First-principles data

Q: What does EAM (force field) give for ZrCu in Pm$\bar{3}$m (remark: without LO-TO splitting)?
A: The top optical phonon is 218 cm⁻¹.

Q: What does PET-MAD-S 1.6 (machine-learned potential) give for HfZrN2 in P-6m2 (+2.4% uniaxial strain along [0001]) (remark: without LO-TO splitting)?
A: The top optical phonon is 614 cm⁻¹.

Task: estimate the PET-MAD-S 1.6 (machine-learned potential) result for TiMo$_{3}$CN$_{3}$ in P3m1 (remark: without LO-TO splitting).
Answer: top optical phonon 611 cm⁻¹

Task: estimate the DFT (PBE) result for SrAgNiAs2 in I-4m2 (remark: without LO-TO splitting).
Answer: top optical phonon 206 cm⁻¹

Task: estimate the DFT (PBEsol) result for BaAl$_{4}$ in I4/mmm (under 4 GPa) (remark: without LO-TO splitting).
Answer: top optical phonon 374 cm⁻¹

Task: estimate the r2SCAN meta-GGA result for PtHg$_{2}$ in P4/mmm (-1.5% uniaxial deformation along [110]) (remark: without LO-TO splitting).
Answer: top optical phonon 162 cm⁻¹

As measured, CsI (Pm-3m) has a highest zone-centre phonon of 63.7 cm⁻¹ (give or take 1.7).
Q: What does MACE-MPA-0 (machine-learned potential) give for CsCl-type CsI in Pm$\bar{3}$m (remark: without LO-TO splitting)?
A: The top optical phonon is 53 cm⁻¹.

Q: What does PET-MAD-S 1.6 (machine-learned potential) give for ZnLa$_{2}$P$_{2}$Te in P$\bar{6}$m2 (remark: without LO-TO splitting)?
A: The top optical phonon is 419 cm⁻¹.

Q: What does PET-OMat-S (machine-learned potential) give for TaNbCN in P3m1 (remark: without LO-TO splitting)?
A: The top optical phonon is 595 cm⁻¹.

Task: estimate the r2SCAN meta-GGA result for GeSi7 in Amm2 (remark: without LO-TO splitting).
Answer: top optical phonon 509 cm⁻¹

Q: What does PET-OMat-S (machine-learned potential) give for CuPt-ordered Ga2AsSb in R3m (on the lattice of Al2AsSb) (remark: without LO-TO splitting)?
A: The top optical phonon is 240 cm⁻¹.

Task: estimate the PET-OMAD-S (machine-learned potential) result for Ti$_{7}$NbN$_{8}$ in C2/m (remark: without LO-TO splitting).
Answer: top optical phonon 621 cm⁻¹